Crystal & Symmetry & Case & Functional & Result & experimental value \\
\hline
AlB2-type ZrB2 & P6/mmm & - & DFT (PBEsol) & mean density of states in a window of roughly ±0.2 eV centred on E_F 0.099 states/eV per atom; direction-averaged Drude plasma frequency 4.424 eV; ab-plane unscreened plasma frequency 4.497 eV; ħω_p,c 4.273 eV; ⟨ρλ⟩ (orientational average) 23.04 10⁻¹⁶ Ω m²; resistivity–mean free path product in the basal plane 22.22 10⁻¹⁶ Ω m² & - \\
fluorite-type SrCl2 & Fm-3m & - & PET-OMat-S (machine-learned potential) & mean atomic volume 29 Å³ per atom & volume = 28.30 Å³/atom (diffraction) \\
rhombohedral RbO3Br & R3m & - & PET-OMAD-S (machine-learned potential) & mean atomic volume 18 Å³ per atom & - \\
tetragonal GeO2 & - & +1% equibiaxial strain in (001) & rigid-ion Morse (force field) & E(ε) − E(0) 2.836 meV atom⁻¹; average in-plane stress (σ_xx + σ_yy)/2 (tensile > 0) 4.708 GPa & - \\